Calculated properties

r²SCAN predicts that ordered Sc0.5In0.5N (space group R-3m, No. 166) has an atomic volume of 12 Å3/atom.
PBE gives hexagonal close-packed lithium (+3% [0001] uniaxial strain) an in-plane ρ0 × λ (⊥ c) of 9.289 10⁻¹⁶ Ω m² and a ρλ along the c-axis of 10.81 10⁻¹⁶ Ω m².
PBEsol predicts that δ-AuSn (space group P63/mmc, No. 194) (pressure: 4 GPa) has a DOS within ~0.2 eV of EF of 0.317 states/eV per atom, an average band velocity magnitude at EF of 11.58 10⁵ m/s, a direction-averaged Drude plasma frequency of 7.478 eV, a free-carrier plasma energy in the ab plane of 7.715 eV, a c-axis Drude plasma frequency of 6.978 eV and a (ρλ)_avg over directions of 10.66 10⁻¹⁶ Ω m².
PBEsol predicts that the Ti-W-Ir-Cu compound TiWIrCu (space group P4mm, No. 99) has a minimum optical phonon frequency ω_min at the Γ point (imaginary modes negative) of 156.4 1/cm.
LDA predicts that MgZnSe2 (space group P3m1) (-1.5% biaxial strain in the (0001) plane) has a hole effective mass mh* harmonically averaged over directions of 0.332 m0, a strain energy per atom of 3.704 meV/atom and a half-trace of the in-plane stress tensor (compression negative) of -1.647 GPa.
PBEsol predicts that tetragonal SrC2 (space group I4/mmm) (+2% uniaxial strain along [110]) has an atomic volume of 19 Å3/atom. In the lab, unstrained SrC2 (I4/mmm) shows a volume of 19.09 Å³/atom (diffraction).
r2SCAN+D3(BJ) gives brucite-type ZnH2O2 (remark: doubtful) a hole effective mass mh* harmonically averaged over directions of 1.246 m0.
HSE06@PBE gives rock-salt barium sulfide (space group Fm-3m, No. 225) (-1% isotropic strain within the (001) plane) a computed direct band gap of 3.092 eV. As measured, unstrained BaS (NaCl structure, Fm-3m) has a smallest direct gap of 3.94 eV (2 K, at X).
PBEsol predicts that the Rh-Ni-Ti compound RhNiTi2 (space group P4/mmm, No. 123) has an elastic constant C13 of 169.1 GPa, an elastic constant C33 of 238.2 GPa, an elastic constant C44 of 55.34 GPa, a ν_VRH of 0.381, a polycrystalline longitudinal elastic wave velocity vl of 5.772 km s⁻¹ and a transverse acoustic velocity vT in polycrystalline form of 2.535 km s⁻¹.
PBEsol gives the Ag-Mo compound AgMo3 (space group P4/mmm, No. 123) an atomic volume of 16 Å3/atom.
LDA predicts that B1 lead sulfide has an atomic volume of 24 Å3/atom. Experiment gives it a volume of 25.98 Å³/atom (200 K, diffraction).
PBE predicts that V3HfCN3 (space group P4mm, No. 99) (lattice fixed to that of Ti3HfCN3) has a DOS within ~0.2 eV of EF of 0.845 states/eV per atom, a DOS spin polarization near EF of 16.58 % and a largest local magnetic moment (spin contribution) of 0.647 μ_B.
PBE gives cadmium telluride (CdTe) (+1.5% isotropic strain within the (001) plane) a strain energy per atom of 1.899 meV/atom and a half-trace of the in-plane stress tensor (compression negative) of 0.548 GPa.
GW (G0W0 from PBEsol) predicts that lead fluoride (PbF2) (space group Fm-3m, No. 225) (pressure: 10 GPa) has a computed band gap of 6.3 eV. Measurements on PbF2 (CaF2 type, Fm-3m) at ambient pressure find a band gap of 5.0 eV (approximate).
PBEsol gives sodium plumbite (Na2PbO2) (space group I4/mmm, No. 139) (lattice fixed to that of Na2HgO2) a DOS within ~0.2 eV of EF of 0.302 states/eV per atom.
PBEsol predicts that FeSi-type PtGa has a computed band gap of 0.0 eV. In experiments on it, the band gap is 0 eV (B20, a metal, no gap).